First-principles data

- AlCuAu2(111) surface [Fm-3m, No. 225]: DFT (PBEsol) surface energy σ 1.33 J m-2
- Ir2Rh5Ta4Hf2Sb7(001) surface [C2, No. 5]: DFT (r2SCAN) (remark: may be polar) surface energy σ 1.65 J m-2
- AlGe14P [Pm, No. 6]: DFT (r2SCAN) net spin moment 0.00 Bohr magnetons per atom
- AlSc3Mn2O8 [P21/m, No. 11]: r²SCAN+U enthalpy of formation -3.19 eV/atom
- GdGe39PSe8S31 [P1, No. 1]: DFT (r2SCAN) density 4.23 g/cm3, formation energy with respect to competing phases 74 meV per atom, cohesive energy 3.65 eV/atom
- MoCaBa2O6 [I4/m, No. 87]: hybrid DFT (HSE06) calculated band gap Eg 3.53 eV
- Tl2SiO5(20-1) surface [C2/c, No. 15]: DFT (r2SCAN) surface energy σ 0.86 J m-2
- Ga2ThSi2(0001) surface [P63/mmc, No. 194]: DFT (r2SCAN) workfunction 4.63 eV
- GaBi5Si6O21 [C2, No. 5]: B3LYP net spin moment 0.00 Bohr magnetons per atom
- RbNb3O9 [C2/m, No. 12]: hybrid DFT (HSE06) calculated minimum direct band gap 3.64 eV, calculated SOC-corrected band gap 3.62 eV, density 4.33 g/cm3, formation energy with respect to competing phases 74 meV per atom
- Ti3Mg13O14 [Pm-3m, No. 221], V_{Ti}^0: DFT (r2SCAN) change in total supercell magnetisation on introducing a vacancy 2 μB
- IrRhP(111) surface [F-43m, No. 216]: DFT (r2SCAN) surface energy σ 1.87 J m-2
- HgK2(10-13) surface [P63/mmc, No. 194]: r²SCAN+rVV10 workfunction 2.26 eV
- SrCs2Br4 [Cmce, No. 64]: a hybrid's calculation of manganese's light (HSE06 ΔSCF on r²SCAN+U's structure, scaled to measurement) luminescence energy of divalent manganese 2.16 eV
- GaNi4Si7 [I-42m, No. 121]: DFT (r2SCAN) calculated band gap Eg 0.00 eV
- Pr2Ru3Ge5 [P4/mnc], (111) surface: DFT (r2SCAN) surface energy σ 1.37 J m-2